With RPBE, we obtain for monoclinic TaWMo2 (P2/m) (+2% biaxial strain in the (001) plane) a calculated energy band gap of 0.00 eV.
Calculations on hexagonal MoP (molybdenum phosphide) (P-6m2) with revPBE yield a calculated energy band gap of 0.00 eV. Measurements on it find a band gap of 0 eV (a metal, no gap).